DFT results

Within DFT-PBEsol, a (11-20) slab of potassium lutetium sulfide KLuS2 (R-3m) (6.0 Å film) is found to have a computed Eg of 1.86 eV. Experimentally, KLuS2 (R-3m) has an optical gap of 4.03 eV (at room temperature, by photoluminescence excitation, on Eu-doped single-crystalline platelets). Within SevenNet-l3i5 (machine-learned potential), the Ca-La-Cd-Pb compound Ca3La3CdPb (R-3m) (remark: doubtful: the cell and its end members may not have kept one structure) is found to have a mixing enthalpy with respect to R-3m Ca3La3Pb2 and R-3m Ca3La3Cd2 of -4.274 meV atom⁻¹. Within PBE+D3(BJ), a nanosheet of tetradymite-type Bi2Se2Te (3 layers) is found to have a computed Eg of 0.64 eV. In the lab, bulk Bi2Se2Te (alloy, R-3m) shows a band gap of 0.25 eV (ARPES at 10-80 K). Within HSE06@PBE, a (11-20) slab of Pb2SSe (R-3m) (8.6 Å film) is found to have a CBM depth below vacuum of 3.31 eV. Within r²SCAN+D3(BJ)-ATM, NiAs-type SnCu (P6_3/mmc) is found to have a near-Fermi-level density of states (DOS, window half-width ≈ 0.4 eV) of 0.283 states/eV per atom. Ca3Ag3AsP2 (P-62c) was studied in PET-OMat-S (machine-learned potential), where its E_f equals -0.76 eV atom⁻¹. A nanosheet of Mo3ReS5Te3 (Cm) (2 layers) was studied in rev-vdW-DF2, where its near-Fermi-level density of states (DOS, window half-width ≈ 0.2 eV) equals 0.364 states/eV per atom. Within DFT-PBE, a (010) slab of zirconium ruthenium tungsten silicide Zr3RuW2Si3 (Amm2) (12.2 Å film) is found to have a specific surface energy of 2.60 J m⁻². Within r²SCAN+rVV10, a neutral Se-on-Sb antisite (site 3 of 3) in GeBiSb3Se7 (P3m1) (36-atom cell, from the pure elements) is found to have a ΔEf of 1.56 eV. Within vdW-DF2, a nanosheet of tetradymite-type Bi2Te2Se (1 layer) is found to have an E_f of -0.26 eV atom⁻¹. A nanosheet of CoCrS2Br2 (Pmm2) (1 layer) was studied in rVV10 (remark: doubtful), where its workfunction equals 5.88 eV. Within DFT-PBE, a neutral O-site vacancy (next to 2 Zr) in hafnium zirconium oxide HfZrO4 (P-4m2) (24-atom cell, from the pure elements) is found to have a ΔEf of 5.86 eV.